Calculated properties

- orthorhombic Ge1 O1 Sr3 [Imma, no. 74]: HSEsol+SOC calculated minimum direct band gap 0.451 eV
- CaSnO3 [Cmcm], +1% uniaxial strain along [100]: PBEsol calculated minimum direct band gap 2.471 eV
- rhombohedral Al2 N1 P1 [R3m, no. 160], at 10 GPa: HSE06 calculated minimum direct band gap 0.322 eV
- Ca4SnN4 [P-1]: HSE06 calculated minimum direct band gap 2.206 eV
- tetragonal ordered Sn₀.₁₂₅Si₀.₈₇₅ [I-42m, no. 121]: PBEsol calculated minimum direct band gap 0.507 eV
- rhombohedral Au1 S1 Te1 Y1 [R-3m, no. 166]: HISS calculated minimum direct band gap 0.818 eV
- tetragonal ordered Hg₀.₅Zn₀.₅Te [I-42d, no. 122], at 1.5 GPa: r²SCAN calculated minimum direct band gap 0.657 eV
- CuAu-ordered copper gallium sulfide: M11 calculated minimum direct band gap 6.688 eV; vs measured: CuGaS2 (I-42d): band gap 2.4 eV
- cubic silver tetracyanoborate (AgBC₄N₄) [P-43m, no. 215], +0.75% uniaxial strain along [111]: RS-DDH calculated minimum direct band gap 8.210 eV
- rhombohedral intermetallic Cs₂K₂ZnBi₂ [R-3m, no. 166]: r²SCAN calculated minimum direct band gap 1.065 eV
- rhombohedral sodium nitrate (NaNO₃) [R32, no. 155]: r²SCAN calculated minimum direct band gap 3.959 eV
- cubic intermetallic TaRhSn [F-43m, no. 216], +3% biaxial strain in the (001) plane: r²SCAN calculated minimum direct band gap 1.350 eV
- LaGaSe2 [P21], +3% biaxial strain in the (001) plane: r²SCAN calculated minimum direct band gap 1.162 eV
- alpha-ZnP2 [P43212], -2.25% uniaxial strain along [001]: PBEsol calculated minimum direct band gap 1.250 eV; vs measured: unstrained ZnP2 (P43212): smallest direct gap 2.46 eV (at an unstated temperature)
- BeZn3Te4 [I-42m]: HSE06 calculated minimum direct band gap 2.716 eV
- Al4AsSb3 [I-42m]: DD-RSH-CAM calculated minimum direct band gap 1.660 eV
- MgBi4O8 [P-1], +2% biaxial strain in the (001) plane, other dimensions held: HISS calculated minimum direct band gap 2.768 eV, strain energy per atom 8.467 meV per atom, ⟨σ∥⟩ (tension positive) 4.299 GPa
- trigonal Ge2 Sr1 Te3 [P-3m1, no. 164]: rSCAN calculated minimum direct band gap 1.279 eV
- orthorhombic Pb2 S1 Se3 Sn2 [Pmm2, no. 25], +1.5% uniaxial strain along [010]: BEEF-vdW calculated minimum direct band gap 0.298 eV
- trigonal Cd2 Mg1 S1 Te2 [P3m1, no. 156]: HISS calculated minimum direct band gap 1.648 eV
- Mg2GeS4 [Fd-3m]: HSE06 calculated minimum direct band gap 1.279 eV
- rhombohedral magnesium germanium nitride (MgGeN₂) [R-3m, no. 166], +1% uniaxial strain along [11-20], other dimensions held: HSE06@PBE calculated minimum direct band gap 4.024 eV; vs measured: MgGeN2 (Pna21): band gap 4.28 eV (film, optical transmittance)
- orthorhombic Cs3 S2 Se2 Ta1 [Fmm2, no. 42], +2% biaxial strain in the (001) plane, other dimensions held: GLLB-SC calculated minimum direct band gap 4.451 eV
- rhombohedral Ag₂Li₂SrP₂ (silver lithium strontium phosphide) [R-3m, no. 166], on the lattice of Na2Li2SrP2: revPBE0 calculated minimum direct band gap 1.329 eV
- 4H-SiC [P63mc], -1% biaxial strain in the (10-10) plane: HSE03 calculated minimum direct band gap 4.144 eV; vs measured: unstrained SiC (cubic, F-43m): smallest direct gap 6.0 eV (300 K)
- orthorhombic As1 B4 P2 Sb1 [Pmm2, no. 25]: LMBJ calculated minimum direct band gap 1.288 eV
- tetragonal ScAgSe₂ (scandium silver selenide) [P-42₁m, no. 113]: TM calculated minimum direct band gap 0.663 eV
- rhombohedral Bi1 Se3 Si1 [R-3, no. 148]: HSE06+D3(BJ) calculated minimum direct band gap 1.139 eV, hole eff. mass (directional harmonic avg.) 0.331 m0
- tetragonal Cu2 O2 Sc1 Te2 Y1 [P4mm, no. 99], on the lattice of YScCu2O2Se2: PBEsol calculated minimum direct band gap 1.507 eV
- monoclinic Ga1 In1 Mg4 N8 Nb2 [Pm, no. 6]: HSE06 calculated minimum direct band gap 4.116 eV
- cubic SrCaAuSb (strontium calcium gold antimonide) [F-43m, no. 216]: MS2 calculated minimum direct band gap 0.535 eV
- wolframite-type indium vanadate [P2/c, no. 13], +1.5% biaxial strain in the (100) plane, other dimensions held: HSE06 calculated minimum direct band gap 2.952 eV